compound	symmetry	case	theory	remark	highest-frequency Γ mode without LO–TO splitting [1/cm]	measured
MgRuSn2O6	C2/m	-	PBEsol	without LO-TO splitting	618	-
tungstenite (tungsten(IV) sulfide)	P6_3/mmc	under +2.25% shear between [11-20] and [0001]	r²SCAN+D3(BJ)	without LO-TO splitting	445	WS2 (P63/mmc): highest zone-centre phonon = 438 cm⁻¹ (at 300 K, by infrared reflectance, on a pressed pellet)